DFT results

At the PBE level, Se(i)^{0} in Li2CSe3 (P63/mcm, no. 193) (36-atom supercell, referenced to the pure elements) (remark: doubtful: a reported test of magnetic order or of stability may not show what is said of it) shows a formation enthalpy of 0.63 eV.
According to PBEsol, Ta(Hf) in a sheet of HfWSTe3 (25% Ta doping) (remark: doubtful) has a work function of 4.97 eV.
According to PBE, P(S) (site 1 of 2) in a sheet of Hf3S4Se2 (sublattice concentration 1/12) has a work function of 6.13 eV.
At the PET-OMat-S (machine-learned potential) level, Pb2Na3 (C2/m, no. 12) shows a bulk modulus of 17 GPa.
According to PBE, AlIn2N3 (Cmc21, no. 36) has a lattice constant a of 3.405 Å, a b-axis lattice constant of 17.92 Å, a lattice parameter c of 5.516 Å, a volumetric mass density of 5.893 g/cm^3, a ⟨d_NN⟩ of 2.039 Å and an average distance from Al to its 4 nearest neighbors of 1.943 Å.
At the PBE level, Vac(Se)^{0} in a sheet of SnSe2 (tin diselenide) (36-atom simulation cell, Sn-rich chemical potentials) shows a formation enthalpy of 0.59 eV.
According to EAM (force field), a (001) slab of C11b Al2Fe (12.7 Å thick film) has a surface energy σ of 1.11 J/m2.
At the LDA level, a (010)-cut slab of ZrSiN2F2 (thickness ≈ 7 Å, indices referred to the ordered cell) shows a theoretical smallest direct gap of 2.693 eV.
According to PBEsol, the (010) surface of alpha-SnS (Pnma) (4.0 Å film) has a surface energy σ of 0.34 J/m2.
At the r2SCAN level, W3VGe2Si6 (C2/m, no. 12) shows a ΔE_f of -0.21 eV atom⁻¹.
At the PBE level, a (110) slab of TaVC2 (P4/mmm, no. 123) (10.9 Å thick film) shows a ⟨d_NN⟩ of 2.099 Å, a slab thickness d between the centres of the outermost atoms of 8.787 Å and a shortest interatomic distance d_min of 1.976 Å.
At the PBE level, Hf(Nb) in BiNbLi2O6 (R3, no. 146) (sublattice concentration 1/4) shows a lattice constant a of 5.421 Å, a lattice parameter c of 14.61 Å, a mean distance between the dopant and its 6 nearest neighbours of 2.111 Å and an atomic volume change ΔΩ/Ω_0 of 0.698 %.
At the PBE level, GaAlTaScSi2 (C2, no. 5) shows a lattice constant a of 5.084 Å, a b-axis lattice constant of 8.643 Å, a lattice parameter c of 5.154 Å, a volumetric mass density of 6.301 g/cm^3, a ⟨d_NN⟩ of 2.673 Å and an average distance from Ga to its 10 nearest neighbors of 2.829 Å.
At the PBE level, Hf(Zr) in ZrN (zirconium nitride) (I4/mmm, no. 139) (1-in-16 doping, with +3% equibiaxial strain parallel to (001)) (remark: doubtful) shows a substitution energy of 0.04 eV.
At the revPBE+D3(BJ) level, nevskite (bismuth monoselenide) (P-3m1, no. 164) shows a theoretical HOMO-LUMO gap of 0.000 eV.
In experiments on Fe2B (I4/mcm), the ordered moment is 1.9 μB (tetragonal CuAl2-type, for Fe). At the PBE level, Fe2B (diiron boride) (I4/mcm, no. 140) shows a D(E) averaged from about 0.4 eV below to about 0.4 eV above E_F of 0.788 states/eV per atom, a spin polarization around the Fermi energy of -17.13 % and a maximum local spin moment of 1.943 μ_B.
According to PBE+D3(BJ), In4TeSeS2 (P3m1, no. 156) (biaxially strained by -1.5% in the ordered crystal's own (0001) plane) has a lattice constant a of 3.976 Å and a lattice parameter c of 16.73 Å.
According to PBEsol, a (11-20) slab of Al2SrSi2 (P-3m1, no. 164) (8.4 Å thick film) has a ⟨d_NN⟩ of 2.598 Å, a slab thickness d between the centres of the outermost atoms of 6.526 Å and a shortest interatomic distance d_min of 2.436 Å.
According to r2SCAN+D3(BJ), a sheet of SiP2 (Pbam) (2 layers) has a valence band maximum below the vacuum level of 5.40 eV.
At the r2SCAN level, Ag(Au) in LiAuF6 (lithium hexafluoroaurate) (R-3, no. 148) (sublattice concentration 1/4) (remark: doubtful) shows a lattice constant a of 4.956 Å.
At the SevenNet-0 (machine-learned potential) level, Zr6CN5 (C2/m, no. 12) shows a V/N of 12.4 Å3/atom.
At the LDA level, FeTa (Pm-3m, no. 221) shows a total magnetic moment per atom of 0.46 μB per atom.
According to HSE06, InNaK2P2 (C2/c, no. 15) has a theoretical largest E_g near the Fermi energy of 1.764 eV and a theoretical HOMO-LUMO gap of 1.764 eV.
According to PBE, Vac(Zn)^{0} (next to 3 S and 1 Se) in ZnMgSSe (P3m1, no. 156) (48-atom supercell, referenced to the pure elements) has a formation enthalpy of 4.00 eV.
According to LDA, a (100) slab of InNi2Sb (Pmn21, no. 31) (7.7 Å thick film) (remark: doubtful: it includes the strain energy of another functional's geometry) has a surface energy σ of 1.36 J/m2.
At the r2SCAN level, a (11-20) slab of MgSiN2 (magnesium silicon nitride) (R-3m, no. 166) (4.2 Å thick film) shows a surface energy σ of 2.86 J/m2.
At the PBEsol level, the (010) surface of FeNiB2 (Pmn21) (5.1 Å film) (remark: doubtful) shows a ⟨d_NN⟩ of 1.916 Å, a slab thickness d between the centres of the outermost atoms of 3.955 Å and a shortest interatomic distance d_min of 1.811 Å.
At the r2SCAN level, TaW3 (R-3m) (remark: doubtful: it includes the strain energy of another functional's geometry) shows a ΔE_f of -0.07 eV atom⁻¹.
According to PBE, In substituting for Ge (site 2 of 2) in GeSi4 (Cm) (1 in 6) has a substitution energy of 1.17 eV.
According to PBEsol, Si(Sb) in BiPt2Y2Sb (R3m, no. 160) (sublattice concentration 1/4) has a theoretical HOMO-LUMO gap of 0.000 eV.
At the PBE level, O(N) (site 2 of 3) in B2NP (Cm, no. 8) (sublattice concentration 1/6) shows a substitution energy of -0.42 eV.
At the SevenNet-0 (machine-learned potential) level, a neutral F interstitial in CdHgS2 (R3m) (28-atom cell, from the pure elements) shows a formation enthalpy of -1.81 eV.